Relaxed structures from a DFT study of C on Al's site in AlP (F-43m)

They can include metastable forms and reference structures, such as a clean host or a free molecule. Learned potentials proposed many of the starting structures, and made any amorphous part.

A periodic cell (Al26CP27, net moment 1 μB), relaxed in r2SCAN with forces of up to 0.32 eV/Å left:
54
Lattice="-8.2175 0 8.2175 0 8.2175 8.2175 -8.2175 8.2175 0" pbc="T T T"
Al -2.679 2.686 0.041
Al -0.022 2.688 2.69
Al -5.475 2.752 2.742
Al -8.218 5.537 2.693
Al -2.737 5.484 2.747
Al -10.908 8.211 2.697
Al -5.526 8.195 2.689
P -4.104 4.119 4.112
P -6.85 6.854 4.116
P -9.59 9.589 4.115
Al -8.178 2.687 5.536
Al -2.733 2.752 5.483
Al -5.47 5.484 5.479
Al -13.735 8.213 5.527
Al -8.216 8.225 5.486
Al -2.68 8.188 5.537
P -9.585 6.853 6.848
P -12.317 9.59 6.844
P -6.843 4.126 6.853
P -4.108 6.852 6.86
P -6.843 9.597 6.852
P -9.578 12.344 6.856
C -8.21 0.013 8.219
Al -5.525 2.688 8.194
Al -13.74 5.538 8.218
Al -8.212 5.492 8.222
Al -10.946 8.226 8.219
Al -5.478 8.224 8.224
Al -8.214 10.963 8.22
Al -10.905 13.754 8.23
P -15.268 9.409 9.378
P -9.41 15.285 9.408
P -9.581 4.126 9.592
P -12.316 6.855 9.583
P -6.84 6.853 9.595
P -9.582 9.597 9.592
P -4.11 9.588 9.599
P -12.329 12.322 9.581
P -6.848 12.342 9.586
Al -8.21 8.224 10.957
Al -10.956 10.961 10.966
Al -13.686 13.69 10.967
P -9.574 6.853 12.327
P -12.32 9.574 12.333
P -6.835 9.589 12.326
P -15.071 12.321 12.324
P -9.569 12.321 12.338
P -12.322 15.071 12.331
Al -13.685 10.961 13.697
Al -10.957 13.689 13.696
Al -16.423 13.755 13.749
P -12.313 12.321 15.084
P -15.241 15.289 15.246
P -9.368 9.399 15.284

A periodic cell (Al26CP27, charge -1), relaxed in r2SCAN:
54
Lattice="-8.2175 0 8.2175 0 8.2175 8.2175 -8.2175 8.2175 0" pbc="T T T"
Al -5.473 5.478 0.067
C -7.672 7.647 0.544
Al -0.026 2.638 2.637
Al -8.152 5.479 2.744
Al -5.482 8.162 2.735
Al -5.448 2.7 2.768
Al -2.694 5.461 2.774
P -4.09 4.099 4.128
P -9.587 9.57 4.107
P -6.816 6.824 4.155
Al -5.443 5.463 5.522
Al -8.207 8.205 5.48
Al -10.945 10.946 5.489
P -6.87 4.095 6.827
P -9.599 6.848 6.837
P -4.077 6.877 6.849
P -12.327 9.572 6.849
P -6.848 9.596 6.843
P -9.574 12.326 6.862
Al -5.582 2.639 8.189
Al -8.228 5.461 8.206
Al -10.955 8.205 8.228
Al -5.467 8.223 8.214
Al -8.201 10.958 8.234
Al -10.873 13.777 8.225
P -15.189 9.245 9.462
P -12.364 12.333 9.537
P -9.242 15.171 9.49
P -9.605 4.094 9.566
P -12.279 6.823 9.62
P -6.871 6.863 9.566
P -9.592 9.596 9.588
P -4.088 9.609 9.556
P -6.812 12.287 9.624
Al -5.497 5.481 10.938
Al -2.666 8.22 10.855
Al -10.99 10.982 10.927
Al -8.221 8.225 10.97
P -12.373 9.616 12.278
P -6.878 9.612 12.347
P -15.113 12.333 12.291
P -9.627 12.381 12.272
P -12.362 15.11 12.293
P -9.586 6.876 12.359
Al -10.948 8.318 13.704
Al -13.724 10.981 13.663
Al -8.327 10.968 13.694
Al -10.993 13.726 13.659
Al -5.581 8.222 13.772
Al -16.427 13.776 13.781
P -12.379 12.38 15.025
P -9.588 9.606 15.067
P -15.161 15.171 15.413
Al -10.959 10.969 16.327
